Simulation summary

Formula & Symmetry & System & experimental value & Method & Remark & Result \\
\hline
CaPdRuGe₂ & I4̄m2 & - & - & OFR2 & doubtful: it includes the strain energy of another functional's geometry & heat of formation -0.6 eV atom⁻¹ \\
ZrMn₂Cu₃ & P4/mmm & in the ZrMn₂Zn₃ lattice & - & PBEsol & - & net spin moment 0.0 μ_B/atom \\
SrLaBiZrO₆ & R3 & - & - & PBEsol & - & median optical excitation energy 6.831 eV \\
RuNi₃Co₃Al & R3m & - & - & r2SCAN & - & mass density 8.634 g/cm³; average nearest-neighbour interatomic distance 2.414 Å; cell length a 4.037 Å; cell parameter along the c axis 19.66 Å; mean distance between the cobalt site and the 14 closest atoms 2.635 Å \\
CHN₅O₃ & Cc & -0.8% uniaxial deformation along [001] & unstrained CHN5O3 (Cc): volume = 11.22 Å³/atom (173 K, diffraction) & r²SCAN+rVV10 & - & V/N 11 Å³/atom \\
V3Mn2ReCo3Pt3 & P-1 & +0.75% biaxial strain in the (100) plane & - & r2SCAN & doubtful & net spin moment 0.6 μ_B/atom \\
Ba₂Bi₂O₇ & C2/m & ε_biax = -3.6% in the (010) plane & - & PET-MAD-S 1.6 (machine-learned potential) & - & V/N 21 Å³/atom \\
Ga₄Al₄Sb₅As₃ & P3m1 & ε_biax = -0.75% in the (112̄0) plane & - & PET-MAD-S 1.6+D3(BJ) (machine-learned potential) & - & V/N 26 Å³/atom \\
Nb₂WCo₄Ag & Pmmm & +1.5% uniaxial deformation along [100] & - & r2SCAN & - & density of states N(E) averaged over approximately EF ± 0.2 eV 0.841 states/eV per atom; E_strain 1.395 meV per atom; applied uniaxial stress (σ > 0 for tension) 2.420 GPa \\
Ba₇Sc₃N₂ & I4/mmm & - & - & PET-MAD-S 1.6 (machine-learned potential) & without LO-TO splitting & top zone-centre optical mode 411 1/cm \\
1T-niobium diselenide & - & +2.4% uniaxial deformation along [112̄0] & - & optB88-vdW & - & density of states N(E) averaged over approximately EF ± 0.2 eV 0.669 states/eV per atom; mean Fermi velocity ⟨vF⟩ 4.050 10⁵ m/s; E_strain 4.461 meV per atom; applied uniaxial stress (σ > 0 for tension) 2.511 GPa \\
La₂CdZnSb₂O₂ & P4̄m2 & - & - & PBEsol & - & lowest zone-center optical phonon frequency (negative if imaginary) 45.50 1/cm \\
KFeO₃ & R3̄ & - & - & HSE12 & - & calculated smallest valence-to-conduction band gap at the same k-point 2.642 eV; largest local magnetic moment (spin contribution) 3.052 μ_B \\
Hf₄CoP & P4/mcc & -2.25% uniaxial deformation along [001] & - & WC & - & density of states N(E) averaged over approximately EF ± 0.4 eV 0.940 states/eV per atom \\
Co₂Pt₅Ru₃Si₅ & R3m & - & - & r2SCAN & - & density of states N(E) averaged over approximately EF ± 0.4 eV 0.818 states/eV per atom \\
Ta2PdNi3Al2 & P3m1 & - & - & PBEsol & - & heat of formation -0.5 eV atom⁻¹ \\